Shear modulus: theory against experiment

B1 HfN
- calculated, DFT (LDA): 177.9 GPa
- calculated, hybrid DFT (HSE06): 170 GPa
- calculated, PBE0: 169 GPa
- calculated, SCAN: 165.8 GPa
- calculated, DFT-PBE: 156.9 GPa
- lab: 202 GPa (cubic)
- lab: 141 GPa (isotropic average)
- lab: 174 GPa (rock salt)

Ta2AlC MAX phase (P63/mmc)
- calculated, SCAN: 128 GPa
- calculated, MS2: 132 GPa
- calculated, DFT-PBE: 124 GPa
- calculated, r2SCANh: 127 GPa
- calculated, rev-vdW-DF2: 125 GPa
- lab: 121 GPa (polycrystal, experiment)

rock-salt CsF (Fm-3m)
- calculated, DFT (r2SCAN): 10.7 GPa
- calculated, optB86b-vdW: 10.9 GPa
- calculated, DFT-PBEsol: 10.95 GPa
- calculated, DFT-PBE: 9.54 GPa
- calculated, hybrid DFT (HSE06): 10 GPa
- lab: 9.61 GPa (NaCl structure, polycrystal, 298 K, Voigt-Reuss-Hill average of single-crystal constants, from single-crystal elastic constants)

fcc Ar
- calculated, PET-OMat-S+D3(BJ) (machine-learned potential): 1.47 GPa
- calculated, r2SCAN+D3(BJ): 1.9 GPa
- calculated, HSE06+D3: 1.06 GPa
- calculated, DFT (LDA): 3.29 GPa
- calculated, PET-OMAD-S+D3(BJ) (machine-learned potential): 1.84 GPa
- lab: 1 GPa (solid, 76.8 K, Hill average of single-crystal elastic constants)

zinc-blende ZnSe
- calculated, DFT-PBEsol: 28.78 GPa
- calculated, DFT-PBE: 27.18 GPa
- calculated, DFT (r2SCAN): 30 GPa
- calculated, rVV10: 25.6 GPa
- calculated, DFT (LDA): 31.1 GPa
- lab: 29.1 GPa
- lab: 29 GPa (polycrystal, 298 K)

cubic Sc2O3 (Ia-3)
- calculated, DFT (r2SCAN): 87 GPa
- calculated, DFT-PBEsol: 83.3 GPa
- calculated, DFT-PBE: 80 GPa
- calculated, hybrid DFT (HSE06): 89.3 GPa
- calculated, PBE0: 89.4 GPa
- lab: 90.5 GPa (on a polycrystal)
- lab: 90.52 GPa (sonic resonance)
- lab: 90 GPa (cubic, 293 K)

dhcp La (P63/mmc)
- calculated, DFT-PBEsol: 18.75 GPa
- calculated, DFT (r2SCAN): 12.1 GPa
- calculated, DFT (LDA): 20.4 GPa
- calculated, hybrid DFT (HSE06): 14.5 GPa
- calculated, vdW-DF-cx: 18.5 GPa
- lab: 14.9 GPa (dhcp)
- lab: 14.3 GPa (4-layer polytype, CRC handbook value)

orthorhombic SnS (Pnma)
- calculated, vdW-DF2: 10.25 GPa
- calculated, DFT (LDA): 26.9 GPa
- calculated, rVV10: 17.86 GPa
- calculated, r2SCAN+rVV10: 22 GPa
- calculated, DFT (r2SCAN): 18 GPa
- lab: 14.5 GPa (ultrasonic pulse echo)
- lab: 23.11 GPa (polycrystal, 97% dense, ultrasonic speeds)
- lab: 23.1 GPa (at room temperature, from the speeds of sound, on a sintered polycrystal)